First-principles data

| formula | space group | case | functional | result | expt. |
|---|---|---|---|---|---|
| scheelite-type NaLaW₂O₈ | I-4, #82 | +2% uniaxial strain along [001] | DFT-PBE | cell parameter a 5.395 Å; cell length c 11.97 Å; density ρ 6.269 g/cm3; mean nearest-neighbour distance 1.932 Å; shortest Na–neighbor distance in the first coordination shell 2.592 Å; longest Na bond length in the first coordination shell 2.616 Å | - |
| SrIrCd₄ | Pmma, #51 | +3% biaxial strain in the (001) plane | DFT-PBEsol | cell parameter a 8.789 Å; b 4.451 Å; cell length c 7.260 Å; density ρ 8.531 g/cm3; mean nearest-neighbour distance 2.793 Å; shortest Cd–neighbor distance in the first coordination shell 2.644 Å | - |
| Pb₂SSe | Amm2, #38 | - | rVV10 | cell parameter a 4.440 Å; b 4.266 Å; cell length c 12.01 Å; density ρ 7.670 g/cm3; mean nearest-neighbour distance 2.811 Å | - |
| HfZr3 | P63/mmc | -0.8% biaxial strain in the (0001) plane | DFT-PBEsol | cell parameter a 6.303 Å; cell length c 5.122 Å; density ρ 8.520 g/cm3; mean nearest-neighbour distance 3.138 Å; shortest Zr–neighbor distance in the first coordination shell 3.138 Å; longest Zr bond length in the first coordination shell 3.162 Å | - |
| CaCo₄Ga₈ | I4/mmm, #139 | - | DFT-PBE | cell parameter a 8.538 Å; cell length c 5.202 Å | - |
| W₂MoSi₆ | Fmmm, #69 | - | DFT-PBE | cell parameter a 4.560 Å; b 7.870 Å; cell length c 13.69 Å; density ρ 8.546 g/cm3; mean nearest-neighbour distance 2.609 Å; shortest Si–neighbor distance in the first coordination shell 2.600 Å | - |
| Ag₄AlVO₆ | F222, #22 | +3% uniaxial strain along [010] | DFT-PBE | cell parameter a 7.791 Å; b 8.471 Å; cell length c 18.38 Å; density ρ 6.631 g/cm3; mean nearest-neighbour distance 1.985 Å; shortest V–neighbor distance in the first coordination shell 1.842 Å | - |
| quartz-type AlAsO₄ | - | +2% biaxial strain in the (0001) plane | DFT-PBE | cell parameter a 5.240 Å; cell length c 11.38 Å; density ρ 3.055 g/cm3; mean nearest-neighbour distance 1.721 Å; shortest As–neighbor distance in the first coordination shell 1.708 Å; longest As bond length in the first coordination shell 1.712 Å | unstrained AlAsO4 (P3121): a = 5.022, c = 11.215 Å (173 K, diffraction); unstrained AlAsO4 (alarsite, P3121): density = 3.32 g/cm³ |
| WHfS2Te2 | P-6m2 | -1% biaxial strain in the (0001) plane | rev-vdW-DF2 | cell parameter a 3.487 Å; cell length c 13.16 Å; density ρ 8.167 g/cm3; mean nearest-neighbour distance 2.644 Å; shortest Hf–neighbor distance in the first coordination shell 2.556 Å; longest Hf bond length in the first coordination shell 2.556 Å | - |
| Ag₃In₃SnSb | Pmm2, #25 | - | DFT-PBEsol | cell parameter a 4.384 Å; b 5.970 Å; cell length c 7.029 Å; density ρ 8.200 g/cm3; mean nearest-neighbour distance 2.895 Å; shortest Ag–neighbor distance in the first coordination shell 2.823 Å | - |
| Ge₂BiSbTe₅ | Cm, #8 | -1.5% biaxial strain in the (001) plane | DFT-r2SCAN | cell parameter a 13.47 Å; b 6.037 Å; cell length c 9.585 Å; density ρ 6.410 g/cm3; mean nearest-neighbour distance 2.807 Å; shortest Ge–neighbor distance in the first coordination shell 2.728 Å | - |
| Ca₄Fe₃B₂C₃ | C2/m, #12 | - | DFT-PBE | cell parameter a 11.96 Å; b 3.704 Å; cell length c 9.976 Å; cell angle beta (conventional cell) 113.8 deg | - |
| LiBeP | P4/nmm | +1.5% biaxial strain in the (001) plane | DFT-PBE | cell parameter a 3.659 Å; cell length c 5.956 Å; density ρ 1.954 g/cm3; mean nearest-neighbour distance 2.351 Å; shortest P–neighbor distance in the first coordination shell 2.242 Å; longest P bond length in the first coordination shell 2.242 Å | unstrained LiBeP (anti-PbFCl type, P4/nmm): a = 3.617, c = 6.032 Å, density = 1.98 g/cm³ |
| SrLiSn | P63/mmc | - | DFT-PBEsol | cell parameter a 5.063 Å; cell length c 14.81 Å; density ρ 4.309 g/cm3; mean nearest-neighbour distance 3.088 Å; shortest Li–neighbor distance in the first coordination shell 2.933 Å; longest Li bond length in the first coordination shell 2.933 Å | - |
| Al2AsSb | R3m | -2% uniaxial strain along [11-20] | DFT-r2SCAN | cell parameter a 4.190 Å; cell length c 20.67 Å; density ρ 4.027 g/cm3; mean nearest-neighbour distance 2.510 Å; shortest Al–neighbor distance in the first coordination shell 2.463 Å; longest Al bond length in the first coordination shell 2.666 Å | - |
| MoTaSe₄ | P-6m2, #187 | at 1.5 GPa | rev-vdW-DF2 | cell parameter a 3.359 Å; cell length c 12.66 Å; density ρ 7.956 g/cm3; mean nearest-neighbour distance 2.566 Å; mean distance d_avg of the 6 nearest atoms from the Ta site 2.585 Å | - |
| Bi₂CoNiO₆ | P4mm, #99 | +1% uniaxial strain along [001] | rev-vdW-DF2 | cell parameter a 3.704 Å; cell length c 8.510 Å; density ρ 8.983 g/cm3; mean nearest-neighbour distance 1.983 Å; shortest Co–neighbor distance in the first coordination shell 1.831 Å; longest Co bond length in the first coordination shell 1.879 Å | - |
| CaFeOS | Cmc2₁, #36 | - | DFT-PBE | cell parameter a 3.746 Å; b 6.515 Å; cell length c 11.09 Å; density ρ 3.535 g/cm3; mean nearest-neighbour distance 2.080 Å; shortest O–neighbor distance in the first coordination shell 1.880 Å | - |
| ZnNi4O7 | C2/c | - | PBE+U | cell parameter a 12.82 Å; b 9.493 Å; cell length c 5.160 Å; cell angle beta (conventional cell) 109.5 deg | - |
| La₄TiCAs₄ | P-6m2, #187 | at 2 GPa | DFT-PBEsol | cell parameter a 9.187 Å; cell length c 4.116 Å; density ρ 5.051 g/cm3; mean nearest-neighbour distance 2.460 Å; shortest La–neighbor distance in the first coordination shell 2.468 Å; longest La bond length in the first coordination shell 2.833 Å | - |
| Cu2ZnSnSe4 | I-42m | +1.2% biaxial strain in the (001) plane | DFT-r2SCAN | cell parameter a 5.759 Å; cell length c 11.25 Å; density ρ 5.582 g/cm3; mean nearest-neighbour distance 2.446 Å; shortest Zn–neighbor distance in the first coordination shell 2.483 Å; longest Zn bond length in the first coordination shell 2.483 Å | unstrained Cu2ZnSnSe4 (stannite, I-42m): a = 5.681, c = 11.34 Å (300 K), density = 5.675 g/cm³ (300 K, X-ray) |
| AlBP₂ | P-3m1, #164 | at 6 GPa | PBE+D3(BJ) | cell parameter a 3.190 Å; cell length c 12.21 Å; density ρ 3.079 g/cm3; mean nearest-neighbour distance 2.072 Å; shortest B–neighbor distance in the first coordination shell 1.902 Å; longest B bond length in the first coordination shell 1.902 Å | - |
| InGaPSb | P3m1, #156 | - | DFT-PBEsol | cell parameter a 4.199 Å; cell length c 7.069 Å; density ρ 5.189 g/cm3; mean nearest-neighbour distance 2.551 Å | - |
| Na₂TiMoO₆ | R3, #146 | -3% biaxial strain in the (0001) plane | DFT-PBEsol | cell parameter a 5.233 Å; cell length c 13.70 Å; density ρ 4.382 g/cm3; mean nearest-neighbour distance 1.910 Å; shortest Na–neighbor distance in the first coordination shell 2.286 Å; longest Na bond length in the first coordination shell 2.485 Å | - |
| 24R-SiC | - | -1.2% uniaxial strain along [1-100] | DFT-PBE | cell parameter a 3.070 Å; cell length c 60.78 Å; density ρ 3.199 g/cm3; mean nearest-neighbour distance 1.883 Å; shortest Si–neighbor distance in the first coordination shell 1.882 Å; longest Si bond length in the first coordination shell 1.902 Å | unstrained SiC (21R, R3m): a = 3.08, c = 52.89 Å; unstrained SiC (4-layer polytype, P63mc): density = 3.2 g/cm³ (ceramic, sintered, mixed 4H/6H, powder with 1.69 wt% O) |
| MnFePt₂ | Pmmm, #47 | - | DFT-PBEsol | cell parameter a 2.725 Å; b 3.662 Å; cell length c 5.447 Å; density ρ 15.30 g/cm3; mean nearest-neighbour distance 2.654 Å | - |
| NaCuFeF₆ | P321, #150 | - | PBE+U | cell parameter a 9.074 Å; cell length c 4.937 Å | - |
| HfSeTe | P3m1 | - | PBE+D3(BJ) | cell parameter a 3.784 Å; cell length c 19.14 Å; density ρ 8.084 g/cm3; mean nearest-neighbour distance 2.757 Å; shortest Hf–neighbor distance in the first coordination shell 2.658 Å; longest Hf bond length in the first coordination shell 2.877 Å | - |
| wurtzite AlN | P63mc | -1.5% uniaxial strain along [11-20] | DFT-PBE | cell parameter a 3.127 Å; cell length c 5.031 Å; density ρ 3.227 g/cm3; mean nearest-neighbour distance 1.893 Å; shortest N–neighbor distance in the first coordination shell 1.893 Å; longest N bond length in the first coordination shell 1.912 Å | unstrained AlN (P63mc): density = 3.3 g/cm³ (ceramic, 99% purity); unstrained AlN (cph, P63mc): a = 3.11, c = 4.965 Å |
| Hf₂VTaSi₄ | Pmmm, #47 | - | DFT-PBE | cell parameter a 3.678 Å; b 4.602 Å; cell length c 7.563 Å; density ρ 9.096 g/cm3; mean nearest-neighbour distance 2.602 Å | - |
| TiRhCu₂Al₈ | P422, #89 | - | DFT-PBEsol | cell parameter a 6.129 Å; cell length c 4.947 Å; density ρ 4.411 g/cm3; mean nearest-neighbour distance 2.517 Å | - |
| LiV₂Bi₃O₈ | Cm, #8 | - | PBE+U | cell parameter a 11.41 Å; b 6.640 Å; cell length c 6.798 Å; cell angle beta (conventional cell) 123.7 deg | - |